{"compound": "Bi3Te2Se2", "space_group": "C2/m", "method": "hybrid DFT (HSE06)", "density of states within about 0.2 eV of the Fermi level [states/eV per atom]": 0.314}
{"compound": "Ca4YSe5", "space_group": "I4/mmm", "method": "r2SCAN+D3(BJ)", "density of states within about 0.2 eV of the Fermi level [states/eV per atom]": 0.166}
{"compound": "tetragonal Al3Ru2", "space_group": "I4/mmm", "method": "vdW-DF", "density of states within about 0.4 eV of the Fermi level [states/eV per atom]": 0.347}
{"compound": "trigonal GaHRbSb(11-20) slab", "space_group": "P3m1", "system": "10.9 Å thick layer", "method": "r2SCAN+D4", "electron affinity [eV]": 2.39}
{"compound": "rhombohedral Cr4Se8Sr", "space_group": "R-3m", "system": "niobium on the chromium site (site 1 of 2), substituted fraction x = 1/8", "method": "DFT (PBEsol)", "lattice constant a [Å]": 7.082, "lattice constant c [Å]": 22.14, "mean distance from the doped site to its 6 nearest neighbours [Å]": 2.567, "change in volume per atom [%]": 1.742}
{"compound": "monoclinic AlAs6In5", "space_group": "Pm", "system": "neutral aluminum on the indium site (site 4 of 5), 24 atoms per supercell, pure elements as reference", "method": "hybrid DFT (HSE06)", "remark": "doubtful: it includes the strain energy of another functional's geometry", "defect formation energy [eV]": -0.45}
{"compound": "tetragonal CaNi4Si6", "space_group": "I-42m", "method": "DFT (PBEsol)", "density of states within about 0.4 eV of the Fermi level [states/eV per atom]": 0.361, "shear modulus (Hill average) [GPa]": 67.57, "Young's modulus (Hill average) [GPa]": 174.4, "elastic constant C11 [GPa]": 234.2, "elastic constant C12 [GPa]": 89.46, "elastic constant C13 [GPa]": 82.48}
{"compound": "monoclinic CaCrF5", "space_group": "C2/c", "experiment": "volume = 14.11 Å³/atom (diffraction)", "method": "DFT (r2SCAN)", "volume [Å³ per atom]": 14.2}
{"compound": "tetragonal AgAuZr4(101) slab", "space_group": "P4/mmm", "system": "12.5 Å thick layer", "method": "MS-B86bl", "remark": "doubtful: it includes the strain energy of another functional's geometry", "surface energy [J/m²]": 1.81}
{"compound": "tetragonal BaSr2Zn", "space_group": "P4/mmm", "method": "r2SCAN+SOC", "remark": "doubtful: it includes the strain energy of another functional's geometry", "energy of formation [eV per atom]": -0.07}
{"compound": "anti-B-sesquioxide-type Mg3N2", "space_group": "C2/m", "system": "(100) surface, 15.3 Å film", "experiment": "bulk Mg3N2 (anti-bixbyite, Ia-3): band gap = 2.8 eV", "method": "HISS", "computed band gap [eV]": 2.06}
{"compound": "tetragonal Pt9TiV2", "space_group": "P4/mmm", "method": "DFT (r2SCAN)", "density of states within about 0.4 eV of the Fermi level [states/eV per atom]": 0.711, "spin polarisation near the Fermi level [%]": 50.54, "largest spin moment on one atom [μB]": 1.818}
{"compound": "rhombohedral Cu9YZr2", "space_group": "R-3m", "system": "neutral vacant copper site (site 2 of 3), 36 atoms/cell", "method": "r2SCAN+SOC", "density of states within about 0.4 eV of the Fermi level [states/eV per atom]": 0.701}
{"compound": "orthorhombic O6Pt2RhZn", "space_group": "Cmmm", "method": "hybrid DFT (HSE06)", "density of states within about 0.4 eV of the Fermi level [states/eV per atom]": 0.096, "spin polarisation near the Fermi level [%]": -61.44}
{"compound": "tetragonal CoFe7", "space_group": "I4/mmm", "system": "nickel on the iron site (site 1 of 3), substituted fraction x = 1/28", "method": "SevenNet-l3i5 (machine-learned potential)", "substitution energy [eV]": 0.32}
{"compound": "tetragonal MgSn2Y(100) slab", "space_group": "I4/mmm", "system": "9.0 Å thick layer", "method": "hybrid DFT (HSE06)", "remark": "doubtful: it includes the strain energy of another functional's geometry", "surface energy [J/m²]": 0.70}